{"formula": "RbLi6VO6", "sg": "No. 166", "xc": "PBE+U", "magnetization M [μB per atom]": 0.00}
{"formula": "ordered Mg0.4Cd0.6Se0.6Te0.4", "sg": "No. 160", "case": "(10-10) plane strained biaxially by -4.5%, remaining dimensions unchanged", "xc": "DFT (PBEsol)", "strain-induced change in total energy [meV per atom]": 42.82, "half-trace of the in-plane stress tensor (compression negative) [GPa]": -5.372}
{"formula": "TiNiGe", "sg": "No. 189", "case": "-0.8% biaxial strain parallel to (10-10)", "xc": "DFT (PBEsol)", "DOS within ~0.2 eV of E_F [states/eV per atom]": 0.648, "strain-induced change in total energy [meV per atom]": 1.531, "half-trace of the in-plane stress tensor (compression negative) [GPa]": -2.307}
{"formula": "ordered InTe0.5S0.5", "sg": "No. 46", "case": "-1.2% biaxial strain parallel to (001)", "xc": "r2SCAN meta-GGA", "maximum distance from In to its first-shell neighbors [angstrom]": 4.248, "ε_zz (z normal to the (001) plane) [%]": 1.165}
{"formula": "Y2Pd3ZnSi4", "sg": "No. 115", "case": "+1% biaxial strain parallel to (001)", "xc": "r2SCAN meta-GGA", "lattice parameter along the a axis [angstrom]": 4.129, "unit-cell parameter c [angstrom]": 10.08, "density [g cm⁻³]": 6.522, "mean distance to the closest neighbouring atom [angstrom]": 2.562, "minimum distance from Y to its nearest neighbors [angstrom]": 3.130, "maximum distance from Y to its first-shell neighbors [angstrom]": 3.269}
{"formula": "In4HgS3", "sg": "No. 13", "xc": "HSE06 hybrid DFT", "calculated VBM–CBM gap [eV]": 0.00}
{"formula": "orthorhombic AgAlO2", "xc": "HSE06 hybrid DFT", "mean atomic volume [Å³/atom]": 12.8, "measured": "volume 12.73 Å³/atom (diffraction)"}
{"formula": "Nb3Zr2W3", "sg": "No. 71", "case": "under +2.4% shear between [100] and [001]", "xc": "r2SCAN meta-GGA", "mean distance to the closest neighbouring atom [angstrom]": 2.725, "minimum distance from W to its nearest neighbors [angstrom]": 2.699, "maximum distance from W to its first-shell neighbors [angstrom]": 3.535}